SrAu2Zn (space group R-3m) by PBEsol -> formation energy per atom -0.5 eV/atom
c-boron arsenide, +3.6% shear strain between [110] and [001] by PBEsol (remark: without LO-TO splitting) -> ω_max(Γ) 708 cm^-1 [expt.: unstrained BAs (zinc blende, F-43m): highest zone-centre phonon 697.7 cm⁻¹ (single crystal, Raman spectroscopy)]
AuNiTe2 (space group R-3m), on the lattice of AgNiTe2 by HSE06 -> electronic DOS in a window of about ±0.2 eV centered on the Fermi energy 0.489 states/eV per atom, ⟨vF⟩ 7.113 10⁵ m/s
La2C2N4ClF (space group Pm) by r2SCAN+SOC -> volume 15 Å³ per atom
strontium zinc oxide (SrZnO2) (space group R-3m) by HSE06 -> a-axis length 3.828 Å, unit-cell parameter c 18.01 Å, ρ 4.032 g/cm³, average nearest-neighbor distance 1.950 Å, shortest Zn–neighbor distance in the first coordination shell 1.753 Å, largest Zn–ligand distance in the first coordination shell 1.753 Å
ordered Zn2Al0.5Ga1.5O5 (space group Fmm2) by HSE06 -> calculated minimum direct band gap 2.422 eV
barium thioaluminate (BaAl2S4) (space group Ama2) by MACE-MPA-0 (machine-learned potential) -> formation energy per atom -1.4 eV/atom
CsClF6 (space group R-3m), +1% uniaxial strain along [11-20] by r²SCAN (remark: without LO-TO splitting) -> ω_max(Γ) 598 cm^-1
Cd2ZnSe3 (space group I-4m2), at 6 GPa by PBEsol -> calculated minimum direct band gap 0.825 eV [expt.: Cd2ZnSe3 (alloy, P63mc) at ambient pressure: band gap 1.99 eV (295 K, photoluminescence)]
Sn2TiO4 (space group P-3m1) by r²SCAN -> volume 17 Å³ per atom
C16 Zr2Ni (space group I4/mcm) by vdW-DF-cx -> electronic DOS in a window of about ±0.2 eV centered on the Fermi energy 1.047 states/eV per atom
ordered Hg0.25Zn0.75Te (space group R3m) by HSE06 (remark: without LO-TO splitting) -> ω_max(Γ) 191 cm^-1
SnPtS3Te (space group P3m1) by rVV10 -> formation energy per atom -0.3 eV/atom
LiCuGa2Se2S2 (space group C2), +2.4% biaxial strain in the (010) plane, other dimensions held by DD-RSH-CAM -> calculated minimum direct band gap 2.959 eV
Pb2Ge3C (space group Cm), on the lattice of Sn2Ge3C by r2SCAN+SOC -> electronic DOS in a window of about ±0.2 eV centered on the Fermi energy 0.081 states/eV per atom
ordered In0.5Al0.5MoO4 (space group P-3m1), +0.5% biaxial strain in the (0001) plane by r²SCAN -> elastic strain energy 0.449 meV/atom, average in-plane stress (tensile positive) 0.888 GPa
CdHg2Zn3S6 (space group P3m1) by PBEsol -> CBM effective mass 0.07 m0
MgHfPtZn (space group F-43m), -1.5% biaxial strain in the (001) plane by MACE-MPA-0 (machine-learned potential) (remark: without LO-TO splitting) -> ω_max(Γ) 265 cm^-1
3R-silver aluminum oxide, +2.4% biaxial strain in the (10-10) plane by r²SCAN -> unit-cell parameter c 18.83 Å, ρ 6.069 g/cm³, average nearest-neighbor distance 1.972 Å, shortest Ag–neighbor distance in the first coordination shell 2.166 Å, largest Ag–ligand distance in the first coordination shell 2.166 Å, lattice strain perpendicular to the (10-10) planes -1.125 % [expt.: unstrained AgAlO2 (3-layer polytype, R-3m): a = 2.89, c = 18.27 Å (powder)]
Ti2Sn3C5 (space group P3m1) by PBEsol -> formation energy per atom 0.4 eV/atom
RhPt2Zn (space group I-4m2) by HSE06 -> electronic DOS in a window of about ±0.2 eV centered on the Fermi energy 0.957 states/eV per atom, ⟨vF⟩ 2.738 10⁵ m/s
ordered BaAl0.5Ga1.5O4 (space group P1) by rev-vdW-DF2 (remark: doubtful: it includes the strain energy of another functional's geometry) -> formation energy per atom -2.6 eV/atom
zinc-blende Si0.5Ge0.5, +2.4% biaxial strain in the (110) plane, other dimensions held by TPSSh -> calculated minimum direct band gap 2.016 eV, elastic strain energy 5.500 meV/atom, average in-plane stress (tensile positive) 4.781 GPa
ordered NbAs0.75P0.25 (space group C2) by PET-OMAD-S (machine-learned potential) -> transverse acoustic velocity vT in polycrystalline form 3.196 km s⁻¹, elastic Debye temperature θD 414.4 K
MgTaRuIr (space group F-43m) by HSEsol -> calculated band gap 0.4 eV
ZrGe5O3 (space group P31m) by HSE06 -> volume 15 Å³ per atom
SrBiBO4 (space group C2/m) by M05-2X -> calculated band gap 7.4 eV
Ru2Pt3 (space group R-3m), +1.6% biaxial strain in the (0001) plane by HSE06 -> electronic DOS in a window of about ±0.2 eV centered on the Fermi energy 0.845 states/eV per atom, elastic strain energy 13.04 meV/atom, average in-plane stress (tensile positive) 8.898 GPa
MgY2SnO6 (space group R-3) by PBEsol (remark: without LO-TO splitting) -> ω_max(Γ) 649 cm^-1
Nb2Zn (space group I4/mcm) by PET-OMat-S (machine-learned potential) -> bulk modulus B0 152 GPa
Cs2NaAsBr2Cl4 (space group I4/mmm) by LDA (remark: doubtful: it includes the strain energy of another functional's geometry) -> formation energy per atom -1.6 eV/atom
HfGeSe4 (space group I41/a) by r²SCAN -> volume 23 Å³ per atom